Computed values

MgCd3Te4 (Pm), In substituting for Cd (site 3 of 3), 1 in 12 by DFT-PBEsol => calculated widest gap near the Fermi level 0.777 eV, calculated gap between filled and empty levels 0.000 eV
scheelite-type VScO4, copper substituting for vanadium, on 1 of 10 sublattice sites by hybrid DFT (HSE06) => calculated widest gap near the Fermi level 1.393 eV, calculated gap between filled and empty levels 0.344 eV, net spin moment of the cell 2 μB, largest spin moment on one atom 0.513 μB; vs expt.: undoped VScO4 (I41/amd): optical gap = 3.49 eV (77 K, lowest band of the luminescence excitation spectrum)
BaCaBiBr (R-3m), neutral Ca-on-Bi antisite, 32-atom cell by r2SCAN+D3(BJ)-ATM => calculated widest gap near the Fermi level 0.531 eV, calculated gap between filled and empty levels 0.531 eV
MnZn2PN4 (Fmm2), indium substituting for zinc, on 1 of 8 sublattice sites by r2SCANh => calculated widest gap near the Fermi level 1.483 eV, calculated gap between filled and empty levels 0.000 eV
Li9NS3 (Pm-3m), lead substituting for lithium (8-fold site), on 1 of 36 sublattice sites by hybrid DFT (HSE06) => calculated widest gap near the Fermi level 2.046 eV, calculated gap between filled and empty levels 0.000 eV
cesium indium chloride Cs2InCl5 (I4mm), thallium substituting for indium, on 1 of 4 sublattice sites by DFT-PBEsol => calculated widest gap near the Fermi level 2.673 eV, calculated gap between filled and empty levels 2.673 eV
Mg2SiO4 (Cmc21) by GW (G₀W₀@r2SCAN) => calculated widest gap near the Fermi level 7.778 eV, calculated gap between filled and empty levels 7.778 eV; vs expt.: Mg2SiO4 (Pnma): optical gap = 8.4 eV (optical absorption and reflectivity)
ordered In0.6Al0.4P0.4As0.6 (Imm2) by DFT (r2SCAN) => calculated widest gap near the Fermi level 1.171 eV, calculated gap between filled and empty levels 1.171 eV
LiAlPb2O6 (R3), neutral O interstitial, 40-atom cell by hybrid DFT (HSE06) => calculated widest gap near the Fermi level 1.710 eV, calculated gap between filled and empty levels 1.710 eV
Cd3Zn2S4Te (C2) by BEEF-vdW => calculated widest gap near the Fermi level 0.454 eV, calculated gap between filled and empty levels 0.454 eV
Ba3VO5 (I4/mcm), La substituting for Ba (10-fold site), 1 in 12 by r2SCAN+D3(BJ) => calculated widest gap near the Fermi level 2.109 eV, calculated gap between filled and empty levels 0.000 eV
CaF2 (Fm-3m), W substituting for Ca, 1 in 8 by hybrid DFT (HSE06) => calculated widest gap near the Fermi level 4.901 eV, calculated gap between filled and empty levels 1.824 eV, net spin moment of the cell 4 μB; vs expt.: undoped CaF2 (Fm-3m): band gap = 12.2 eV